Q: What does GGA-PBE give for a sheet of TiTe2?
A: The a is 3.750 Å, the avg. NN distance r<sub>NN</sub> is 2.781 Å and the vertical distance between the top and bottom atoms is 3.490 Å.

Task: estimate the GGA-PBE result for Sc2InN3 in P-3m1.
Answer: a 3.255 Å, c lattice constant 7.870 Å, ρ 5.675 g/cm3 and avg. NN distance r<sub>NN</sub> 2.273 Å

Task: estimate the GGA-PBE result for vacancy-ordered double perovskite cesium hexachloroplumbate(IV) (under uniaxial strain of +0.75% in the [111] direction).
Answer: a 10.84 Å, ρ 3.574 g/cm3, avg. NN distance r<sub>NN</sub> 2.852 Å, distance from chlorine to the closest atom in its first coordination shell 2.574 Å, first-shell Cl bond distance (max.) 2.574 Å and average lateral strain -0.187 %
Experimentally, unstrained Cs2PbCl6 (K2PtCl6 type (J1_1), Fm-3m) has a = 10.44 Å.

Q: What does GGA-PBEsol give for HfO2 in Pca21 (+3% biaxial strain in the (001) plane)?
A: The a is 5.361 Å, the unit cell dimension b is 5.148 Å, the c lattice constant is 4.937 Å, the ρ is 10.26 g/cm3, the avg. NN distance r<sub>NN</sub> is 2.070 Å and the distance from oxygen to the closest atom in its first coordination shell is 2.051 Å.
In the lab, unstrained HfO2 (phase not stated) shows a density of 10.2 g/cm³.

Q: What does GGA-PBE give for ordered InSb<sub>0.6</sub>As<sub>0.4</sub> in I-4m2, no. 119 (-0.75% equibiaxial strain in (001))?
A: The a is 4.550 Å, the c lattice constant is 32.33 Å, the ρ is 5.405 g/cm3, the avg. NN distance r<sub>NN</sub> is 2.768 Å, the distance from antimony to the closest atom in its first coordination shell is 2.839 Å and the first-shell Sb bond distance (max.) is 2.842 Å.

Task: estimate the GGA-PBE result for Ag2 Ba1 Te4 Zr1 in Cmm2, no. 35.
Answer: a 8.798 Å, unit cell dimension b 10.61 Å, c lattice constant 6.092 Å, ρ 5.577 g/cm3, avg. NN distance r<sub>NN</sub> 2.842 Å and distance from barium to the closest atom in its first coordination shell 3.309 Å

Q: What does PBE+D3(BJ) give for WSSe in P-3m1 (-1.5% biaxial strain in the (0001) plane)?
A: The a is 3.168 Å, the c lattice constant is 12.54 Å, the ρ is 8.989 g/cm3, the avg. NN distance r<sub>NN</sub> is 2.443 Å, the distance from tungsten to the closest atom in its first coordination shell is 2.403 Å and the first-shell W bond distance (max.) is 2.524 Å.

Q: What does r²SCAN give for Zr4AgCu in C2/m (+0.75% uniaxial strain along [010])?
A: The a is 11.90 Å, the unit cell dimension b is 3.273 Å, the c lattice constant is 6.526 Å, the ρ is 7.279 g/cm3, the avg. NN distance r<sub>NN</sub> is 2.912 Å and the distance from zirconium to the closest atom in its first coordination shell is 2.889 Å.

Q: What does r²SCAN give for Mo2 P4 Ta1 W1 in Pmm2, no. 25?
A: The a is 3.212 Å, the unit cell dimension b is 3.254 Å, the c lattice constant is 11.32 Å, the ρ is 9.554 g/cm3 and the avg. NN distance r<sub>NN</sub> is 2.467 Å.

Task: estimate the GGA-PBE result for KFe<sub>4</sub>Sb<sub>12</sub> skutterudite.
Answer: a 9.231 Å
Experimentally, it has a = 9.199 Å (filled skutterudite).

Task: estimate the GGA-PBE result for RuNi2AgAl4 in R-3m (+3.6% biaxial strain in the (0001) plane).
Answer: a 4.376 Å, c lattice constant 20.57 Å, ρ 6.341 g/cm3, avg. NN distance r<sub>NN</sub> 2.504 Å, distance from aluminum to the closest atom in its first coordination shell 2.452 Å and first-shell Al bond distance (max.) 3.120 Å

Task: estimate the GGA-PBE result for ordered TiGa<sub>0.25</sub>Al<sub>0.75</sub> in Pmmm, no. 47 (+1.5% equibiaxial strain in (010)).
Answer: a 2.867 Å, unit cell dimension b 5.582 Å, c lattice constant 8.209 Å, ρ 4.324 g/cm3, avg. NN distance r<sub>NN</sub> 2.790 Å and distance from gallium to the closest atom in its first coordination shell 2.791 Å

Q: What does LDA give for Nb1 O6 Pb2 Sn1 in P4/mmm, no. 123?
A: The a is 4.043 Å, the c lattice constant is 8.071 Å, the ρ is 9.088 g/cm3, the avg. NN distance r<sub>NN</sub> is 2.167 Å, the distance from oxygen to the closest atom in its first coordination shell is 1.966 Å and the first-shell O bond distance (max.) is 2.069 Å.

Q: What does GGA-PBE give for ordered Ga<sub>0.75</sub>Al<sub>0.25</sub>As<sub>0.5</sub>Sb<sub>0.5</sub> in R3m, no. 160?
A: The a is 4.244 Å, the c lattice constant is 41.46 Å, the ρ is 4.848 g/cm3, the avg. NN distance r<sub>NN</sub> is 2.554 Å, the distance from antimony to the closest atom in its first coordination shell is 2.636 Å and the first-shell Sb bond distance (max.) is 2.695 Å.

Task: estimate the GGA-PBEsol result for Al5 Cu2 Ir1 Ru1 in Pmm2, no. 25.
Answer: a 4.146 Å, unit cell dimension b 4.235 Å, c lattice constant 8.272 Å, ρ 6.348 g/cm3 and avg. NN distance r<sub>NN</sub> 2.463 Å

Q: What does r²SCAN give for stannite-type Cu<sub>2</sub>HgSnSe<sub>4</sub> (under uniaxial strain of +1.5% in the [001] direction)?
A: The a is 5.833 Å, the c lattice constant is 11.66 Å, the ρ is 6.382 g/cm3, the avg. NN distance r<sub>NN</sub> is 2.476 Å, the distance from mercury to the closest atom in its first coordination shell is 2.689 Å and the first-shell Hg bond distance (max.) is 2.689 Å.
Measurements on unstrained Cu2HgSnSe4 (tetragonal, I-42m) find a = 5.829, c = 11.418 Å (XRD) and a density of 6.47 g/cm³ (experimental density).

Task: estimate the GGA-PBEsol result for InAl2Sb3 in P3m1 (-0.5% uniaxial strain along [0001]).
Answer: a 4.450 Å, c lattice constant 10.82 Å, ρ 4.779 g/cm3, avg. NN distance r<sub>NN</sub> 2.685 Å, distance from antimony to the closest atom in its first coordination shell 2.652 Å and first-shell Sb bond distance (max.) 2.808 Å

Q: What does GGA-PBEsol give for Cd1 Mg1 Si1 in I-4m2, no. 119?
A: The a is 4.815 Å, the c lattice constant is 5.577 Å, the ρ is 4.233 g/cm3 and the avg. NN distance r<sub>NN</sub> is 2.782 Å.

Task: estimate the r²SCAN result for Ni3B in Pnma (at 12 GPa).
Answer: a 5.081 Å, unit cell dimension b 6.460 Å, c lattice constant 4.275 Å, ρ 8.846 g/cm3, avg. NN distance r<sub>NN</sub> 1.986 Å and distance from nickel to the closest atom in its first coordination shell 1.985 Å
Experimentally, Ni3B (Pnma) has a = 5.227, b = 6.613, c = 4.39 Å (powder XRD, on the paper's own axes). Experimentally, Ni3B (Pnma) at ambient pressure has a density of 8.17 g/cm³ (298 K).

Q: What does r²SCAN give for ZrNbN2 in Imma (+1% uniaxial strain along [100])?
A: The a is 6.431 Å, the unit cell dimension b is 8.984 Å, the c lattice constant is 6.325 Å, the ρ is 7.712 g/cm3, the avg. NN distance r<sub>NN</sub> is 2.244 Å and the distance from niobium to the closest atom in its first coordination shell is 2.238 Å.

Task: estimate the GGA-PBEsol result for Au2AgSn in Amm2 (+3% uniaxial strain along [001]).
Answer: a 4.717 Å, unit cell dimension b 5.839 Å, c lattice constant 10.73 Å, ρ 13.94 g/cm3, avg. NN distance r<sub>NN</sub> 2.898 Å and distance from gold to the closest atom in its first coordination shell 2.887 Å

Task: estimate the GGA-PBE result for Ni6Al7In2 in R3 (+1.2% uniaxial strain along [1-100]).
Answer: a 7.169 Å, c lattice constant 15.19 Å, ρ 5.722 g/cm3, avg. NN distance r<sub>NN</sub> 2.459 Å, distance from nickel to the closest atom in its first coordination shell 2.424 Å and first-shell Ni bond distance (max.) 2.854 Å

Q: What does r²SCAN give for W2Ta3 in Fmmm?
A: The a is 3.225 Å, the unit cell dimension b is 4.632 Å, the c lattice constant is 22.85 Å, the ρ is 17.72 g/cm3, the avg. NN distance r<sub>NN</sub> is 2.751 Å and the distance from tungsten to the closest atom in its first coordination shell is 2.691 Å.

Q: What does GGA-PBEsol give for ZrMoN2 in P-6m2?
A: The a is 2.940 Å, the c lattice constant is 5.827 Å, the ρ is 8.191 g/cm3 and the avg. NN distance r<sub>NN</sub> is 2.192 Å.